Simulation summary

At the DFT-PBEsol level, TaNb2Au3 (P4/mmm) (remark: without LO-TO splitting) shows a top zone-centre optical mode of 186 cm^-1. According to DFT-r2SCAN, ordered Zn<sub>1.5</sub>Hg<sub>0.5</sub>WO<sub>4</sub> (P1, #1) (-2.4% uniaxial strain along [001]) (remark: without LO-TO splitting) has a top zone-centre optical mode of 916 cm^-1. According to DFT-HSE06, MoSiGe (P3<sub>2</sub>12, #153) (-0.75% biaxial strain in the (0001) plane) (remark: without LO-TO splitting) has a top zone-centre optical mode of 368 cm^-1. According to MACE-MPA-0 (machine-learned potential), NaLi2Sb (R3m) (remark: without LO-TO splitting) has a top zone-centre optical mode of 394 cm^-1. At the BEEF-vdW level, PtBa<sub>3</sub>O<sub>4</sub> (I4/mmm, #139) (+1% biaxial strain in the (001) plane) (remark: without LO-TO splitting) shows a top zone-centre optical mode of 556 cm^-1. When unstrained Ga2CdTe4 (I-4) is measured, the highest zone-centre phonon is 234 cm⁻¹ (Raman scattering). According to rVV10, Ga<sub>2</sub>CdTe<sub>4</sub> (R-3m, #166) (on the lattice of MgGa2Te4) (remark: without LO-TO splitting) has a top zone-centre optical mode of 227 cm^-1. At the BEEF-vdW level, Pt<sub>3</sub>MgSe<sub>8</sub> (R-3m, #166) (remark: without LO-TO splitting) shows a top zone-centre optical mode of 243 cm^-1. At the PET-OMat-S (machine-learned potential) level, ThSi2-type YSi<sub>2</sub> (-1.5% uniaxial strain along [100]) (remark: without LO-TO splitting) shows a top zone-centre optical mode of 400 cm^-1.